Calculated properties

Calculations on Er<sub>2</sub>MgTe<sub>4</sub> (erbium magnesium telluride) (Fd-3m, no. 227) with PBE (remark: 4f moments left out) yield a magnetic moment of 0.00 μB per atom.
With r2SCAN, we obtain for B<sub>4</sub>CO<sub>4</sub> (Cc, no. 9) a magnetic moment of 0.00 μB per atom.
With PBE, we obtain for LaNi2Al3 (Cmcm) a magnetic moment of 0.00 μB per atom.
Calculations on NaLi<sub>2</sub>AuO<sub>2</sub> (sodium lithium gold oxide) (Ibam, no. 72) with HSE06+D3 yield a magnetic moment of 0.00 μB per atom.
With r2SCAN, we obtain for disodium acetylide (I4<sub>1</sub>/acd, no. 142) a magnetic moment of 0.00 μB per atom.
With HSE06, we obtain for KMgH3 (R-3) a magnetic moment of 0.00 μB per atom.
Calculations on Si2O(BO3)2 (C2) with r2SCAN yield a magnetic moment of 0.00 μB per atom.
With PBE, we obtain for NdPbO<sub>2</sub>I (Cmcm, no. 63) (remark: 4f moments left out) a magnetic moment of 0.00 μB per atom.
Calculations on triclinic CsAgAs2O6 (#1) with r2SCAN yield a magnetic moment of 0.00 μB per atom.
Calculations on Ca<sub>2</sub>CeScO<sub>5</sub> (calcium cerium scandium oxide) (Cmcm, no. 63) with r²SCAN+U (remark: the magnetic order is undecided) yield a magnetic moment of 0.11 μB per atom.
Calculations on LuCuSe<sub>2</sub> (lutetium copper selenide) (P-4n2, no. 118) with r²SCAN+D4 yield a magnetic moment of 0.00 μB per atom.
With PBE, we obtain for lithium hexafluorostannate (C2/m, no. 12) a magnetic moment of 0.00 μB per atom.
With r²SCAN+rVV10, we obtain for Ba4BeHgAs4 (C2/m) a magnetic moment of 0.00 μB per atom.
With r²SCAN+U, we obtain for NaMnSbO4 (P4/nmm) a magnetic moment of 0.00 μB per atom.
With PBE0, we obtain for Ra2LaReO6 (Fm-3m) a magnetic moment of 0.00 μB per atom.
With PBE, we obtain for dipotassium sulfate (P-3m1, no. 164) a magnetic moment of 0.00 μB per atom.
With r2SCAN, we obtain for Rb<sub>2</sub>CuBr<sub>6</sub> (rubidium copper bromide) (C2/c, no. 15) a magnetic moment of 0.00 μB per atom.
Calculations on rhombohedral Mn2TiReO6 (#146) with r²SCAN+U yield a magnetic moment of 0.70 μB per atom.
With r2SCAN, we obtain for double perovskite OsNiCa<sub>2</sub>O<sub>6</sub> a magnetic moment of 0.00 μB per atom. In the lab, OsNiCa2O6 (P21/c) shows a saturation moment per atom of 0.048 μB (powder, 5 K, SQUID hysteresis loop to 5 T).
Calculations on intermetallic ZrTaRe<sub>2</sub> (Fm-3m, no. 225) with r2SCAN yield a magnetic moment of 0.00 μB per atom.
Calculations on Mn<sub>2</sub>Rb<sub>2</sub>HCl<sub>5</sub> (P4/mmm, no. 123) with r²SCAN+U+rVV10 yield a magnetic moment of 0.00 μB per atom.
Calculations on MnHf(BO3)2 (C2) with r²SCAN+U yield a magnetic moment of 0.00 μB per atom.
Calculations on CsAgCl<sub>3</sub> (cesium silver chloride) (I4/mmm, no. 139) with HSEsol yield a magnetic moment of 0.00 μB per atom.
Calculations on TlTiTe<sub>2</sub> (thallium titanium telluride) (R3m, no. 160) with r²SCAN+rVV10 (remark: the magnetic order is undecided) yield a magnetic moment of 0.24 μB per atom.
With r2SCAN, we obtain for intermetallic ZrBe<sub>2</sub> (P6/mmm, no. 191) a magnetic moment of 0.00 μB per atom.
Calculations on CuMn2Se3 (Cmc21) with r²SCAN+rVV10 yield a magnetic moment of 1.50 μB per atom.
Calculations on Mg3Sc2Si3O12 (Pnma) with r2SCAN yield a magnetic moment of 0.00 μB per atom.
Calculations on Y<sub>3</sub>MgH<sub>4</sub> (yttrium magnesium hydride) (P4/mmm, no. 123) with r2SCAN yield a magnetic moment of 0.00 μB per atom.
Calculations on AgFeBr<sub>4</sub> (silver iron bromide) (P-42c, no. 112) with r²SCAN+U+rVV10 yield a magnetic moment of 0.00 μB per atom.
With PBE, we obtain for PrLiOSe (P4/nmm, no. 129) (remark: 4f moments left out) a magnetic moment of 0.00 μB per atom.
With r²SCAN+rVV10, we obtain for LiAg<sub>3</sub>Te<sub>2</sub> (lithium silver telluride) (P2<sub>1</sub>, no. 4) a magnetic moment of 0.00 μB per atom.
With HSE06, we obtain for K2ReCl6 (P4/mmm) a magnetic moment of 0.33 μB per atom.